First-principles data

[rVV10] HfZr3Se6Te2 (space group P3m1, #156), +1.5% biaxial strain parallel to (0001), zero out-of-plane strain (remark: without LO-TO splitting): highest Γ-point phonon frequency = 232 cm-1
[DFT (PBEsol)] monoclinic AlNbO4 (space group C2/m), -1.5% uniaxial strain along [010] (remark: without LO-TO splitting): highest Γ-point phonon frequency = 921 cm-1
[r2SCAN meta-GGA] Sc2PBi (space group P63/mmc), at 1 GPa (remark: without LO-TO splitting): highest Γ-point phonon frequency = 305 cm-1
[MACE-MPA-0 (machine-learned potential)] Hf2InN (space group R3m) (remark: without LO-TO splitting): highest Γ-point phonon frequency = 366 cm-1
[vdW-DF-C09] Mg4LaY (space group F-43m, #216) (remark: without LO-TO splitting): highest Γ-point phonon frequency = 328 cm-1
[PET-MAD-S 1.6+D3(BJ) (machine-learned potential)] ScVO4 (space group P2/c) (remark: without LO-TO splitting): highest Γ-point phonon frequency = 844 cm-1 [measured: ScVO4 (I41/a): highest zone-centre phonon 826.1 cm⁻¹ (powder, Raman)]
[r2SCAN meta-GGA] LiIn4F5 (space group I4/m) (remark: without LO-TO splitting): highest Γ-point phonon frequency = 367 cm-1
[r2SCAN meta-GGA] CaMoN2 (space group P63/mmc, #194) (remark: without LO-TO splitting): highest Γ-point phonon frequency = 775 cm-1